DFT results

DSH run on Sn3ZnO4 in Amm2 finished: theoretical E_g (direct) = 3.099 eV
HSE06 run on Mg3N2 in R-3c finished: theoretical E_g (direct) = 2.293 eV; vs observed: Mg3N2 (Ia-3): band gap = 2.8 eV
LDA run on ZnGa2SnAs4 in I-42m finished: theoretical E_g (direct) = 0.146 eV
HSE06 run on Ba3Lu4O9 in R32, +2% biaxial strain in the (0001) plane, other dimensions held finished: theoretical E_g (direct) = 4.538 eV; vs observed: unstrained Ba3Lu4O9 (R3): band gap = 5.64 eV (powder, diffuse reflectance)
HSE06 run on TaPO5 in P4/nmm finished: theoretical E_g (direct) = 6.022 eV
PBEsol run on MgBeZn2Te4 in R3m, -1.6% biaxial strain in the (10-10) plane finished: theoretical E_g (direct) = 1.642 eV
HSE06 run on InSb2O4Br in P4/mmm finished: theoretical E_g (direct) = 2.558 eV, median energy of optical transitions = 6.917 eV
HSE06 run on CdHOBr in P63mc, +4.5% biaxial strain in the (0001) plane finished: theoretical E_g (direct) = 2.931 eV